crystal; space group; system; method; remark; result; experiment
zinc-blende BP; F-43m; (110) surface, 4.8 Å film; PBE; doubtful: it includes the strain energy of another functional's geometry; surface energy γ 2.0 J m⁻²; -
tetragonal FeO (iron oxide); P4_2/mmc, tetragonal; -; LDA; not the ground state; "DOS within ~0.4 eV of E_F 1.115 states/eV per atom; spin polarization P close to the Fermi level -58.15 %; max. atomic spin moment m_s 2.323 μ_B"; FeO (Fm-3m): ordered moment = 4.03 μB (for Fe, for the composition Fe₀.₉₉O, at 8 K, by neutron diffraction, on a powder)
hexagonal InAl3C3 (indium aluminum carbide); P-6m2, hexagonal; Sn(Al) defect (4-fold site), Sn doping level: 16.7%; MS2; -; DOS within ~0.4 eV of E_F 0.179 states/eV per atom; -
monoclinic PbSiO3; Cm, monoclinic; -; SevenNet-l3i5 (machine-learned potential); -; E_form -1.8 eV/atom; PbSiO3 (monoclinic, P2/c): formation enthalpy = -1146 kJ/mol, or -2.375 eV/atom
1T-SnSSe; -; 2D sheet, 4L; LDA; -; cleavage energy 0.3 J m⁻²; -
orthorhombic Sr3Fe2O5 (strontium iron oxide); Immm, orthorhombic; (0 1 0) slab, d_slab = 5.7 Å; HSE06; -; max. atomic spin moment m_s 3.279 μ_B; -
rhombohedral TiCrI6 (titanium chromium iodide); R3, rhombohedral; 2D sheet, 3L; PBE+D3(BJ); -; "average distance from each atom to its closest neighbor 2.741 Å; thickness between the outermost atoms 16.20 Å; mean interlayer distance 6.510 Å"; -
trigonal VMo3N4 (vanadium molybdenum nitride); P-3m1, trigonal; Ti(V) defect, substitution level 1/4; PBEsol; -; substitutional energy -1.0 eV; -
orthorhombic Cs4Ag2SbBi; Amm2, orthorhombic; -; PBE; -; hole eff. mass (directional harmonic avg.) 1.445 mₑ; -
TiPt3; Cmmm; under -0.5% of biaxial strain in the (110) plane; r2SCAN; -; DOS within ~0.4 eV of E_F 0.503 states/eV per atom; -
(11-20)-oriented rhombohedral ordered Ga0.6Al0.4P surface; R3m, rhombohedral; d_slab = 5.8 Å; PBE; -; conduction band minimum below the vacuum level 5.0 eV; -
tetragonal intermetallic Nb2W2Mo; I4/mmm, tetragonal; -; LDA; -; DOS within ~0.4 eV of E_F 0.515 states/eV per atom; -
spinel ZnAl2Se4; -; -; PBE; -; V/N 22 Å³/atom; ZnAl2Se4 (I-4): volume = 23.58 Å³/atom (diffraction)
tetragonal PtNi3Si8 (platinum nickel silicide); P4/mmm, tetragonal; -; BLYP; -; DOS within ~0.4 eV of E_F 0.295 states/eV per atom; -
orthorhombic Nb2CN; Imm2, orthorhombic; -; r2SCAN; -; "DOS within ~0.2 eV of E_F 0.499 states/eV per atom; Fermi-surface average of v_F 3.537 10⁵ m/s"; -
rhombohedral VCoNiSi3 (vanadium cobalt nickel silicide); R3m, rhombohedral; v(V)^{×} defect, 24-site supercell, all Δμ = 0 relative to the elemental phases; PBEsol; -; E_f 2.5 eV; -